Computed values

[GGA-PBEsol] tetragonal Pt5CoSi3 (space group I-4m2, #119): atomic volume = 14.6 Å³ per atom
[MACE-MPA-0 (machine-learned potential)] In3GaAs3P (space group P4/mmm), -1.2% biaxial strain in the (001) plane: atomic volume = 21.5 Å³ per atom
[PET-OMat-S (machine-learned potential)] LiTaO3 (space group Pnma): atomic volume = 10.7 Å³ per atom; vs measured: LiTaO3 (R3c): volume = 10.57 Å³/atom (293 K, diffraction)
[r²SCAN] orthorhombic Bi2SnSe2Te2 (space group Imm2, #44): atomic volume = 33.0 Å³ per atom
[r²SCAN] trigonal HgCd2Mg3Se6 (space group P3m1, #156): atomic volume = 27.7 Å³ per atom
[GGA-PBEsol] Mg2YAsO6 (space group R3), R3 order with 100% unlike pairs: atomic volume = 10.9 Å³ per atom
[MACE-MPA-0 (machine-learned potential)] Ca2Zr2N5 (space group P4/mmm): atomic volume = 15.5 Å³ per atom
[r²SCAN] monoclinic SnPb5S5Se (space group Pm, #6): atomic volume = 27.0 Å³ per atom
[PET-OMat-S (machine-learned potential)] orthorhombic Sn2PbSe3 (space group Immm, #71), biaxial ε_∥ = +0.75%, (001) plane: atomic volume = 28.8 Å³ per atom
[r2SCAN+rVV10] ZrMo2Se4Te2 (space group Cm), -1.5% biaxial strain in the (010) plane: atomic volume = 23.5 Å³ per atom
[GGA-PBEsol] CdZn2BiSb (space group P-3m1), -1.5% biaxial strain in the (0001) plane: atomic volume = 23.7 Å³ per atom
[PET-OMAD-S (machine-learned potential)] monoclinic ordered Ag3Al0.5In1.5 (space group Cm, #8): atomic volume = 18.4 Å³ per atom
[CHGNet 0.3.0 (machine-learned potential)] orthorhombic Ni2CoTa (space group Amm2, #38), biaxial ε_∥ = +1.5%, (001) plane: atomic volume = 12.3 Å³ per atom
[MACE-MPA-0 (machine-learned potential)] Cd2TiO4 (space group P4322): atomic volume = 13.5 Å³ per atom
[MACE-MPA-0 (machine-learned potential)] tetragonal Al4Mn2Sc (space group I4/mmm, #139): atomic volume = 15.1 Å³ per atom
[LDA] orthorhombic CdCa (space group Pnma, #62) (remark: doubtful: it relaxed to a cell whose proportions differ from the given one's by over 8%): atomic volume = 26.5 Å³ per atom
[PET-OMat-S (machine-learned potential)] Pd5Ag (space group C2/m), -2% biaxial strain in the (001) plane: atomic volume = 15.4 Å³ per atom
[MACE-MPA-0 (machine-learned potential)] tetragonal MnCaBaO4 (space group I4mm, #107), +0.5% uniaxial strain parallel to [001]: atomic volume = 14.1 Å³ per atom
[MS-PBEl] cubic AgLaO3 (space group Pm-3m, #221): atomic volume = 13.6 Å³ per atom
[rVV10] triclinic Pt2V2S6TeSe (space group P1, #1), spin-unpolarized: atomic volume = 20.2 Å³ per atom
[MACE-MPA-0 (machine-learned potential)] hexagonal Cu2Ni5Ru (space group P-6m2, #187), at 2.5 GPa: atomic volume = 11.5 Å³ per atom
[HSE] C14H18Br2At2N2 (space group P-1), -1.5% uniaxial strain along [100]: atomic volume = 15.2 Å³ per atom
[r²SCAN] tetragonal MoTa3O8 (space group I4/mmm, #139): atomic volume = 10.2 Å³ per atom
[GGA-PBEsol] hexagonal Al3RuHf2 (space group P63/mmc, #194): atomic volume = 16.5 Å³ per atom
[r²SCAN] hexagonal Al2CuInO4 (space group P-6m2, #187), -0.75% uniaxial strain parallel to [11-20]: atomic volume = 10.8 Å³ per atom
[GFN1-xTB (tight binding)] monoclinic ordered In0.75Al0.25N (space group Cm, #8): atomic volume = 16.1 Å³ per atom
[GGA-PBEsol] stannite HgCu2GeS4, -1% uniaxial strain parallel to [100]: atomic volume = 19.4 Å³ per atom; vs measured: unstrained HgCu2GeS4 (I-42m): volume = 19.84 Å³/atom (diffraction)
[AM05] PtCoO2 (space group R-3m): atomic volume = 10.1 Å³ per atom
[HSE] monoclinic InKP2S7 (space group C2, #5), at 1 GPa: atomic volume = 24.9 Å³ per atom; vs measured: InKP2S7 (C2) at ambient pressure: volume = 24.74 Å³/atom (diffraction)
[PET-OMat-S (machine-learned potential)] CrGaB2O6 (space group R-3), +0.75% uniaxial strain along [0001]: atomic volume = 9.0 Å³ per atom
[LDA] cubic carbon disulfide (space group Pa-3, #205), at 2 GPa: atomic volume = 19.9 Å³ per atom
[r2SCAN+D3(BJ)] C6H3I3 (space group P212121), at 3 GPa: atomic volume = 15.7 Å³ per atom; vs measured: C6H3I3 (P212121) at ambient pressure: volume = 18.62 Å³/atom (161 K, diffraction)